When triclinic SnWTe$_{4}$ in No. 1 is calculated with HSE06, the theoretical energy band gap is 0.00 eV. When a sheet of ZrSe2 in P63mc (1 layer) is calculated with LDA, the E$_{vac}$ − E$_{VBM}$ is 5.66 eV. In experiments on ZrSe2 (P-3m1), the ionisation energy is 6.12 eV (single crystal, (001) face, photoemission).